Calculated properties

Compound & Symmetry & Case & Functional & Remark & Result & experiment \\
\hline
Mg$_2$Ga$_2$Al$_3$ (100) surface & C2/m & slab thickness = 4.7 Å & mBEEF & doubtful: it includes the strain energy of another functional's geometry & γ$_{surf}$ 0.8 J/m2 & - \\
TaMoNiAl & F$\bar{4}$3m & substitutional Re impurity at the Mo site (Re$_{Mo}$), dopant: Re, 25% & HSE & - & electronic density of states near the Fermi level (within about 0.4 eV) 0.254 states/eV per atom & - \\
CaMg$_2$La & Fm$\bar{3}$m & substitutional Ti impurity at the Ca site (Ti$_{Ca}$), 1 in every 8 substituted & GGA-PBEsol & - & substitutional energy 1.4 eV & - \\
α-Ti$_2$O$_3$ & - & substitutional Pd impurity at the Ti site (Pd$_{Ti}$), 1 in every 16 substituted & HSE & doubtful: it includes the strain energy of another functional's geometry & substitutional energy 5.4 eV & - \\
ordered Zn$_{0.5}$Cd$_{0.5}$S$_{0.25}$Se$_{0.25}$Te$_{0.5}$ & P$\bar{4}$ & - & r²SCAN & - & formation energy -0.7 eV atom⁻¹ & - \\
Rb$_2$As$_3$ & Fmmm & neutral As-site vacancy (V$_{As}$) (site 2 of 2), in the arsenic-rich limit, using a cell of 30 atoms & WC & doubtful: it includes the strain energy of another functional's geometry & E$_{form}$ 1.1 eV & - \\
Ga$_8$Sn & I4/mmm & - & rVV10 & - & electronic density of states near the Fermi level (within about 0.2 eV) 0.383 states/eV per atom & - \\
Rh$_8$Pt$_3$ & C2/m & substitutional Fe impurity at the Rh site (Fe$_{Rh}$) (site 1 of 4), 1 in every 24 substituted & GGA-PBEsol & - & electronic density of states near the Fermi level (within about 0.4 eV) 1.431 states/eV per atom; spin polarization near the Fermi level 2.14 %; net spin magnetisation per cell 3.494 μB; maximum site-projected spin moment 3.025 μB & - \\
Mn$_3$Se$_4$Te$_2$ & P3m1 & neutral Mn-site vacancy (V$_{Mn}$) (site 2 of 3), simulation box of 36 atoms & LDA & - & electronic density of states near the Fermi level (within about 0.4 eV) 0.519 states/eV per atom; spin polarization near the Fermi level 31.34 %; net spin magnetisation per cell 30.69 μB; maximum site-projected spin moment 3.576 μB & - \\
Ti$_3$Ru$_4$Al & Pmmm & substitutional Pt impurity at the Ru site (Pt$_{Ru}$) (next to 4 Al and 4 Ti), 1 in every 16 substituted & r²SCAN & - & electronic density of states near the Fermi level (within about 0.4 eV) 0.248 states/eV per atom & - \\
Ru2AlSi & P4/mmm & - & GGA-PBEsol & - & electronic density of states near the Fermi level (within about 0.4 eV) 0.450 states/eV per atom & - \\
Sr$_3$YRhO$_6$ & R$\bar{3}$c & substitutional Eu impurity at the Y site (Eu$_{Y}$), 1 in every 4 substituted & HISS & - & calculated E$_{LUMO}$ − E$_{HOMO}$ 4.041 eV; net spin magnetisation per cell 6 μB; maximum site-projected spin moment 5.938 μB & - \\
ThNAt & P4/nmm & - & rVV10 & without LO-TO splitting & highest phonon wavenumber at q = 0 (without LO–TO splitting) 529 cm⁻¹ & - \\
AgInBi (100) surface & Immm & slab thickness = 8.3 Å & LDA & doubtful & electronic density of states near the Fermi level (within about 0.2 eV) 0.507 states/eV per atom & - \\
MgHf$_3$N & R$\bar{3}$m & - & rMS-RPBEl & - & electronic density of states near the Fermi level (within about 0.4 eV) 0.511 states/eV per atom & - \\
Ta$_4$Pt$_5$Zn (101) surface & P4/mmm & slab thickness = 11.1 Å & PET-OMat-S (machine-learned potential) & - & γ$_{surf}$ 2.3 J/m2 & - \\
Nb$_2$In$_5$ & P4/mbm & - & OFR2 & doubtful: it includes the strain energy of another functional's geometry & formation energy -0.1 eV atom⁻¹ & - \\
Ta$_4$Nb$_3$C$_7$ & R$\bar{3}$m & substitutional Ti impurity at the Ta site (Ti$_{Ta}$) (site 1 of 2), dopant: Ti, 25% & r²SCAN & - & a 3.150 Å; unit-cell edge length c 53.99 Å; ⟨d⟩ from the doped site to its 6 NNs 2.198 Å; per-atom volume change ΔV/V$_0$ -1.159 % & - \\
Zr$_4$RhGa & I422 & neutral Rh-site vacancy (V$_{Rh}$), simulation box of 24 atoms & BLYP & - & electronic density of states near the Fermi level (within about 0.4 eV) 1.089 states/eV per atom & - \\
Cr$_2$AsPS$_8$ & Cm & - & HSE & - & calculated bandgap energy 1.6 eV & - \\
Ru$_2$Ir$_2$Co$_5$Pt & C2/m & - & MACE-MPA-0 (machine-learned potential) & - & formation energy 0.1 eV atom⁻¹ & - \\
CdHg$_2$STe$_2$ & Cm & substitutional Mg impurity at the Cd site (Mg$_{Cd}$), 1 in every 6 substituted & HSE & doubtful: it includes the strain energy of another functional's geometry & substitutional energy -1.2 eV & - \\
Sn2SiGe2 & P1 & neutral Si vacancy (next to 3 Ge and 1 Sn), 30-atom cell & LDA & - & electronic density of states near the Fermi level (within about 0.4 eV) 0.182 states/eV per atom & - \\
WRu$_2$Ga (110) surface & P4/mmm & slab thickness = 8.4 Å & TM & - & work function Φ 4.9 eV & - \\
Ba$_4$Bi$_2$S & C2/m & - & PET-OMat-S+D3(BJ) (machine-learned potential) & - & bulk modulus B$_0$ 26 GPa & - \\
VIr$_3$ (0001) surface & P6$_3$/mmc & slab thickness = 8.6 Å & GGA-PBEsol & - & electronic density of states near the Fermi level (within about 0.2 eV) 0.837 states/eV per atom & - \\
Y$_2$Pd$_4$ZnSi$_3$ & P$\bar{4}$m2 & neutral Y interstitial (Y$_{i}$), simulation box of 30 atoms & r2SCAN+SOC & - & electronic density of states near the Fermi level (within about 0.4 eV) 0.416 states/eV per atom & - \\
VSb$_3$Se$_8$ & R$\bar{3}$m & atomically thin sheet, 2-layer stack & v2-sregTM & - & maximum site-projected spin moment 1.565 μB & - \\
K$_2$Te$_3$ & Pnma & - & r²SCAN & - & a 16.28 Å; lattice parameter b 10.17 Å; unit-cell edge length c 4.691 Å & a = 15.952, b = 10.343, c = 4.645 Å (diffraction, on the paper's own axes) \\
Mo$_5$Al$_3$ (001) surface & I4/mcm & slab thickness = 11.1 Å & optB88-vdW & - & work function Φ 4.2 eV & - \\
CrS2 & R3m & sheet, 4 layers & PET-MAD-S 1.6+D3(BJ) (machine-learned potential) & - & energy of cleavage 0.4 J/m2 & - \\
Ti2Ni & Fd-3m & - & HSE & doubtful: it includes the strain energy of another functional's geometry & formation energy -0.3 eV atom⁻¹ & formation enthalpy -80.4 kJ/mol (298 K) \\